Computed values

Crystal  Space group  System  lab value  Method  Remark  Result
D019 Mg₃Sn  -  neutral Sn-on-Mg antisite (Sn_Mg), 24-atom cell, Sn-rich growth conditions  -  PET-OMAD-S (machine-learned potential)  -  formation enthalpy -0.13 eV
rhombohedral AsCdIZn  R3m, rhombohedral  (112̄0) surface plane, 4.4 Å thick film  -  DFT (PBEsol)  -  surface energy γ 0.16 J/m2
ZrSSe  R3m  -  -  PBE+D3(BJ)  -  electronic density of states near the Fermi level (within about 0.2 eV) 0.153 states/eV per atom; ⟨vF⟩ 1.794 10⁵ m/s
trigonal Mo₂Se₃Te  P3m1, trigonal  As substitutional on Se (As_Se) (site 2 of 3), 1-in-27 doping, with -1.5% equibiaxial strain parallel to (0001)  -  PET-OMAD-S+D3(BJ) (machine-learned potential)  -  energy of substitution 1.01 eV
monoclinic HfS₂Te  P2₁/m, monoclinic  neutral Hf vacancy (V_Hf), periodic cell with 32 atoms  -  DFT (PBE)  doubtful  electronic density of states near the Fermi level (within about 0.4 eV) 0.246 states/eV per atom
rock salt sodium fluoride  Fm3̄m, cubic  (001) surface plane, 13.9 Å thick film  -  DFT (PBEsol)  -  surface energy γ 0.29 J/m2
monoclinic Ge₇SSi₈  Cm, monoclinic  intermediate pair  -  DFT (PBEsol)  -  shortest S–S distance 3.999 Å
monoclinic Al₂O₇Si₂  C2/c, monoclinic  (001) surface plane, 4.4 Å thick film  -  DFT (PBE)  -  EA 2.37 eV
hexagonal MoSe₂Te₂W  P6̄m2, hexagonal  P substitutional on Se (P_Se), 1 out of 8  -  DFT-LDA  -  calculated largest eigenvalue gap in the neighborhood of the Fermi level 0.220 eV; calculated electronic gap between occupied and empty levels 0.000 eV
1T-hafnium disulfide  P3̄m1, trigonal  isolated sheet, 2-layer stack  -  HSE06 hybrid DFT  -  E_vac − E_VBM 6.89 eV
Bi4S3Te3  C2/m  sheet, 1 layer  -  r2SCAN+D4  -  E_vac − E_VBM 5.94 eV
B2 nickel monoaluminide  -  (110) surface plane, 22.3 Å thick film  -  DFT-LDA  -  electronic density of states near the Fermi level (within about 0.2 eV) 0.424 states/eV per atom
orthorhombic AuCoGeSi  Pmn2₁, orthorhombic  -  -  MACE-MPA-0 (machine-learned potential)  -  lowest optical phonon frequency at Γ (imaginary shown as negative) 37.18 cm⁻¹
hexagonal Bi₂Tl  P6/mmm, hexagonal  -  -  PBE+D3(BJ)  -  electronic density of states near the Fermi level (within about 0.4 eV) 0.424 states/eV per atom
TiTa  Cmmm  (010) surface, 9.2 Å film  -  RPBE  doubtful: it includes the strain energy of another functional's geometry  surface energy γ 2.08 J/m2
rhombohedral C₂NbV  R3̄m, rhombohedral  (101̄0) surface plane, 4.4 Å thick film  -  DFT (PBEsol)  -  E_vac − EF 4.16 eV
CoCO3  R-3c  -  -  HSEsol  not the ground state  calculated largest eigenvalue gap in the neighborhood of the Fermi level 4.156 eV; calculated electronic gap between occupied and empty levels 4.156 eV; maximum atom-resolved spin moment 2.741 μ_B
YBi2O4Br  P4/mmm  -  -  HSE06 hybrid DFT  -  calculated E_gap 2.35 eV
NiCuAl2  P4/mmm  -  -  r2SCAN meta-GGA  -  electronic density of states near the Fermi level (within about 0.4 eV) 0.229 states/eV per atom
monoclinic Ni₃Pt  C2/m, monoclinic  (100) surface plane, 12.7 Å thick film  -  DFT (PBE)  -  electronic density of states near the Fermi level (within about 0.2 eV) 1.661 states/eV per atom; electron spin polarization in an energy window around EF -77.20 %; maximum atom-resolved spin moment 0.784 μ_B
zinc blende indium antimonide  -  (110) surface plane, 13.9 Å thick film  electron affinity = 4.59 eV (single crystal, (110) face, photoelectric threshold minus gap)  DFT (PBE)  -  EA 3.96 eV
orthorhombic manganese phosphide (MnP)  Pnma, orthorhombic  -  a = 5.26, b = 3.173, c = 5.916 Å (diffraction, on the paper's own axes), density = 5.71 g/cm³  DFT (PBEsol)  -  lattice constant a 5.155 Å; lattice parameter b 3.090 Å; lattice parameter c 5.809 Å; density ρ 6.167 g cm⁻³; mean NN distance 2.247 Å; minimum interatomic distance 2.247 Å
hexagonal lithium iodide  -  (101̄0) surface plane, 11.9 Å thick film  -  TPSS  doubtful: it includes the strain energy of another functional's geometry  surface energy γ 0.11 J/m2
monoclinic potassium fluorozirconate (K₂ZrF₆)  C2/c, monoclinic  -  -  DFT (PBE)  doubtful: it includes the strain energy of another functional's geometry  E_f -3.39 eV/atom
CuPt-ordered Ga2PAs  R3m  (11-20) surface, 3.9 Å film  -  HSEsol  -  E_vac − E_VBM 5.87 eV
cubic C₇Ge  P4̄3m, cubic  neutral C vacancy (V_C) (next to 4 C), periodic cell with 32 atoms  -  DFT-LDA  -  average outward movement of the atoms coordinating the defect site 0.049 Å; maximum host-atom displacement 0.291 Å
K3GaP2  C2/c  (110) surface, 7.3 Å film  -  HSE06@PBE  -  E_vac − E_VBM 3.99 eV
rock-salt ScP  Fm-3m  Zr substituting for Sc, 6.25% Zr  -  DFT (PBEsol)  -  lattice constant a 5.251 Å; mean dopant–neighbour distance over the 6 closest atoms 2.624 Å; volume change per atom -0.181 %
Mg2Sn2SiGeO10  Cm  -  -  DFT (PBE)  -  maximum phonon frequency at Γ (simulation cell) 792.6 cm⁻¹
HfZrNb2O8  I-42m  -  -  DFT (PBEsol)  -  E_f -3.01 eV/atom
AuSb2  Pa-3  -  volume = 24.60 Å³/atom (diffraction)  PET-MAD-S 1.6 (machine-learned potential)  -  V/N 25.7 Å^3/atom
hexagonal GeHfRh  P6̄2m, hexagonal  -  a = 6.591, c = 3.882 Å (X-ray powder diffraction)  r2SCAN meta-GGA  -  lattice constant a 6.569 Å; lattice parameter c 3.914 Å; density ρ 12.06 g cm⁻³; mean NN distance 2.603 Å; average distance d_avg from Ge to the 9 nearest atoms 2.666 Å